Simulation summary

| Formula | Symmetry | Case | Functional | Remark | Result | lab value |
|---|---|---|---|---|---|---|
| NbAuAl2 | P4/mmm | -1% biaxial strain in the (100) plane | PET-OMat-S (machine-learned potential) | - | energy relative to the unstrained cell 2.134 meV/atom; mean in-plane stress, positive in tension -2.103 GPa | - |
| CdPb₂HgS₃Se | #6 | - | PBEsol | without LO-TO splitting | highest zone-center phonon frequency 294 cm⁻¹ | - |
| TiPt4Al3 | P4/mmm | - | PET-OMat-S (machine-learned potential) | without LO-TO splitting | highest zone-center phonon frequency 365 cm⁻¹ | - |
| AgCuC₂ | #12 | - | SOGGA | - | density of states within about 0.2 eV of the Fermi level 0.342 states/eV per atom; mean Fermi velocity 6.399 10⁵ m/s; Drude plasma energy (mean over directions) 6.084 eV; resistivity times mean free path, ρλ (mean over directions) 9.255 10⁻¹⁶ Ω m² | - |
| C16 Zr2Ni | I4/mcm | - | r²SCAN | - | density of states within about 0.4 eV of the Fermi level 1.065 states/eV per atom | - |
| GaIn4N5 | Imm2 | - | mBEEF | - | volume 15 Å³ per atom | - |
| fluorite-type strontium chloride | #225 | ε_[110] = -0.8%, uniaxial | rev-vdW-DF2 | without LO-TO splitting | highest zone-center phonon frequency 187 cm⁻¹ | - |
| Sc₂O₂Se | #164 | - | MACE-MPA-0 (machine-learned potential) | - | bulk modulus 125 GPa | - |
| Ge₂Se₃ | #166 | - | r2SCAN+rVV10 | - | lattice constant a 3.729 Å; lattice constant c 27.55 Å; density 5.737 g/cm³; mean distance to the nearest neighbour 2.603 Å | - |
| TiCuCoAl | #216 | - | WC | - | density of states within about 0.2 eV of the Fermi level 0.884 states/eV per atom; mean Fermi velocity 2.487 10⁵ m/s | - |
| SnZr₃SSe₇ | #156 | - | GW (G0W0@r2SCAN) | - | theoretical band gap 1.2 eV | - |
| Zn₃AsClI₂ | #6 | - | PET-OMAD-S+D3(BJ) (machine-learned potential) | - | volume 27 Å³ per atom | - |
| HfV₂Mo₃ | #65 | - | vdW-DF2 | - | density of states within about 0.2 eV of the Fermi level 1.014 states/eV per atom | - |
| LaNbO4 | I41/amd | - | r2SCAN+rVV10 | - | theoretical band gap 4.7 eV | LaNbO4 (C2/c): optical gap 4.35 eV (from a fit that allows for excitons, at an unstated temperature, by diffuse reflectance, on a powder) |
| CuAgGa₂S₂Se₂ | #1 | with the lattice vectors of CuAgIn₂S₂Se₂ | PBEsol0 | - | theoretical smallest direct gap 1.778 eV | - |
| Zr₂VMo₃N₆ | #149 | - | PBEsol | without LO-TO splitting | highest zone-center phonon frequency 635 cm⁻¹ | - |
| CsNaLi2Se2 | P4mm | - | r²SCAN | - | formation energy -1.4 eV per atom | - |
| 3R-silver aluminum oxide | - | pressure: 3 GPa | PET-OMAD-S (machine-learned potential) | - | volume 11 Å³ per atom | AgAlO2 (P63/mmc) at ambient pressure: volume 11.09 Å³/atom (diffraction) |
| Hf₂ZrGa₃ | #65 | - | r²SCAN | - | volume 18 Å³ per atom | - |
| Co₃Cd₂B₂ | #65 | - | r²SCAN | without LO-TO splitting | highest zone-center phonon frequency 842 cm⁻¹ | - |
| RhNiZn₂ | #123 | - | HSE06 | - | bulk modulus 170 GPa | - |
| 4H hexagonal elemental silver | - | - | MN12-SX | - | theoretical band gap 0.0 eV | Ag (Fm-3m): band gap 0 eV (a metal, no gap) |
| Sr₃AsBr₃ | #221 | with the lattice vectors of Sr₃SbBr₃ | PET-MAD-S 1.6 (machine-learned potential) | without LO-TO splitting | highest zone-center phonon frequency 129 cm⁻¹ | - |
| Zr₂Cd | #139 | - | r²SCAN | - | formation energy -0.1 eV per atom | - |
| HfScCo | #46 | - | r²SCAN | doubtful | energy of mixing from Sc2Co and Hf2Co in the I4/mcm structure 31.69 meV/atom | - |
| ZnBiI | #63 | [001] axis strained by +1.6%, remaining dimensions unchanged | r2SCAN+D3(BJ) | without LO-TO splitting | highest zone-center phonon frequency 191 cm⁻¹ | - |
| ScGaZnO₄ | #160 | under biaxial strain of +0.75% in the (0001) plane | SevenNet-0+D3(BJ) (machine-learned potential) | - | volume 12 Å³ per atom | - |
| Fe₂PtPd | #123 | under biaxial strain of +2.4% in the (001) plane | HSE06 | - | lowest optical phonon at the zone centre (negative if imaginary) 118.7 cm⁻¹ | - |
| Cu₂GaBSe₄ | #82 | - | TASK | - | hole mass (harmonic mean over directions) 0.545 m_e | - |
| Ga₇As₄Sb₃ | #160 | - | HSE06 | - | volume 25 Å³ per atom | - |
| Pb₂GeSi₇ | #44 | - | PET-OMat-S (machine-learned potential) | - | lowest optical phonon at the zone centre (negative if imaginary) 36.65 cm⁻¹; mean lattice thermal conductivity at 300 K 14.42 W/(m K); mean lattice thermal conductivity at 300 K with a single isotope of each element 14.88 W/(m K) | - |
| PtCu | P4/mmm | on the lattice of PtPd | LDA | - | density of states within about 0.2 eV of the Fermi level 1.024 states/eV per atom; mean Fermi velocity 3.686 10⁵ m/s | - |